LaLuAl2O6 [P-3m1], +0.75% biaxial strain in the (11-20) plane | GGA-PBE | theoretical band gap: 3.18 eV
ordered Cd$_{0.75}$Zn$_{0.25}$S$_{0.75}$Se$_{0.25}$ [Pm, no. 6], +1.5% uniaxial strain parallel to [010] | LDA | theoretical band gap: 1.26 eV
CaCo$_2$O$_4$ [Pnma, no. 62], +0.5% uniaxial strain parallel to [100] | HSE06 | theoretical band gap: 3.49 eV
FeZnPBr [Pm, no. 6], (100) plane strained biaxially by +0.8% | GGA-PBE | theoretical band gap: 0.00 eV
ZrSiC2 [P3m1] | GGA-PBEsol | theoretical band gap: 1.03 eV
Ba$_2$HfS$_4$ [I4/mmm, no. 139] | HSEsol | theoretical band gap: 1.56 eV
ordered Zr$_{0.25}$Ti$_{0.75}$O$_2$ [P2/m, no. 10] | HSE03 | theoretical band gap: 3.21 eV
hexagonal Na$_3$Sb, (11$\bar{2}$0) plane strained biaxially by +2.4% | GGA-PBEsol | theoretical band gap: 0.27 eV [measured: Na3Sb (hexagonal, Na3As type, P63/mmc): band gap 1.1 eV (n-type)]
Cu2GaAlO4 [P-3m1], -1% biaxial strain in the (0001) plane | WC | theoretical band gap: 1.39 eV [measured: unstrained CuAl0.5Ga0.5O2 (alloy, R-3m): band gap 2.84 eV (optical absorption)]
ordered Sn$_{0.25}$Si$_{0.75}$ [Fmm2, no. 42] | r²SCAN | theoretical band gap: 0.32 eV
ordered Ge$_{1.5}$Si$_{1.5}$N$_4$ [Pm, no. 6], +0.75% uniaxial strain parallel to [100] | GGA-PBEsol | theoretical band gap: 3.27 eV
ordered SnSe$_{0.75}$Te$_{0.25}$ [Pm, no. 6], fixed Ge$_4$Se$_3$Te cell | r²SCAN+rVV10 | theoretical band gap: 0.00 eV
ordered Ga$_{0.5}$Al$_{0.5}$N [R3m, no. 160], (0001) plane strained biaxially by +1% | HSE06@PBE | theoretical band gap: 3.70 eV
BaSrHf2O6 [Cmmm] | GGA-PBEsol | theoretical band gap: 3.64 eV
ordered Cd$_{0.5}$Zn$_{0.5}$O [P3m1, no. 156] | TPSS (remark: doubtful: the gap is so narrow that the bands may be crossed or inverted) | theoretical band gap: 0.06 eV
Ca$_2$SnSb [Amm2, no. 38] | LDA | theoretical band gap: 0.00 eV
VSe [Cmcm, no. 63], external pressure of 8 GPa | LDA | theoretical band gap: 0.00 eV
ordered Hf$_{0.75}$Ti$_{0.25}$Se$_2$, sheet, +1% in-plane uniaxial strain perpendicular to the shortest lattice vector, other dimensions fixed | GGA-PBE | theoretical band gap: 0.27 eV
YAl$_3$O$_6$ [R3, no. 146], fixed InAl$_3$O$_6$ cell | HSE06@PBE | theoretical band gap: 7.19 eV
Al$_4$NPAs$_2$ [I$\bar{4}$, no. 82] | PBE+D4 | theoretical band gap: 0.93 eV
ordered Sn$_{0.25}$Ge$_{0.75}$ [R3m, no. 160], -1% uniaxial strain parallel to [11$\bar{2}$0] | PBE+D3 | theoretical band gap: 0.00 eV
Sr$_2$SnTiO$_6$ [P4/mmm, no. 123] | PBEsol0 | theoretical band gap: 4.10 eV
KYHf2S6 [Amm2] | PBE0@PBE | theoretical band gap: 2.31 eV
Pb$_2$Si$_2$CGe$_3$ [Amm2, no. 38] | GGA-PBEsol | theoretical band gap: 0.00 eV
Ca$_3$AsSb [Pm$\bar{3}$m, no. 221], -1.2% uniaxial strain parallel to [110] | GW (G₀W₀@PBE) | theoretical band gap: 0.94 eV
matlockite-type SrFCl, (001) plane strained biaxially by +1.2% | GGA-PBE | theoretical band gap: 5.82 eV
ordered Hg$_{0.5}$Zn$_{0.5}$O [Cmmm, no. 65] | LDA | theoretical band gap: 0.00 eV
LiTi$_3$O$_4$ [Cmmm, no. 65], external pressure of 5 GPa | r²SCAN | theoretical band gap: 0.00 eV
Ag2NiSn [Pm], +3.6% biaxial strain in the (001) plane | GGA-PBEsol | theoretical band gap: 0.00 eV
ordered Zr$_{0.75}$Ti$_{0.25}$S$_2$ [Amm2, no. 38] | LDA | theoretical band gap: 0.40 eV
SiO$_2$ [Fddd, no. 70] | GLLB-SC | theoretical band gap: 9.80 eV [measured: SiO2 (phase not stated): band gap 9.0 eV (indirect)]
Cr$_6$IrPd [P$\bar{6}$m2, no. 187] | GGA-PBEsol | theoretical band gap: 0.00 eV